Compound  Space group  System  Theory  Remark  Result  experimental value
KHBr2  #140  +3% shear strain between [001] and [100]  HSE06  -  electron effective mass 0.35 electron masses  -
tetragonal TaRu  -  -0.5% biaxial strain in the (100) plane  WC  -  reflectance at 589 nm 52.34 %; refractive index at 589 nm 4.274; extinction coefficient at 589 nm 2.837; refractive index at 193 nm 1.265; extinction coefficient at 193 nm 3.160  -
Al7As4Sb3  #146  +2.4% uniaxial strain along [0001]  LAK  -  hole mass (harmonic mean over directions) 0.264 m_e  -
xenon tetrafluoride  #87  at 4 GPa  rVV10  -  elastic constant C13 24.78 GPa; elastic constant C33 64.02 GPa; elastic constant C44 12.92 GPa; Poisson's ratio (Hill average) 0.312  -
MgLa2SiO6  #148  -3.6% biaxial strain in the (0001) plane, other dimensions held  r2SCAN  -  electron effective mass 0.56 electron masses  -
AlAu3O6  #12  -1% uniaxial strain along [010]  PBEsol  doubtful: two programs disagree under PBEsol  volume 12.4 Å³ per atom  -
ordered InSe0.5S0.5  #187  +1% biaxial strain in the (0001) plane  GW (G₀W₀@PBE)  -  theoretical smallest direct gap 0.987 eV  -
Cs2CaMg2Te4  #12  -  r2SCAN  -  mean distance from the Mg site to its 4 nearest neighbours 2.819 Å  -
CsGeBiBr6  #149  -  PBEsol  -  theoretical band gap 2.64 eV  -
PbGe2Si5  #25  at 4 GPa  PBEsol  -  volume 21.6 Å³ per atom  -
Ga2Sb2Se3Te3  #10  -  r²SCAN+D3(BJ)  -  lattice constant a 7.019 Å; lattice constant b 3.986 Å; lattice constant c 9.937 Å; density 6.112 g/cm³; mean distance to the nearest neighbour 2.696 Å; β of the conventional cell 101.5 °  -
rutile-type copper(II) fluoride  #136  -  HSE06  not the ground state  theoretical smallest direct gap 3.914 eV; largest spin moment on one atom 0.841 μB  CuF2 (monoclinic distorted rutile, P21/c): ordered moment = 0.75 μB (for Cu, neutron powder diffraction)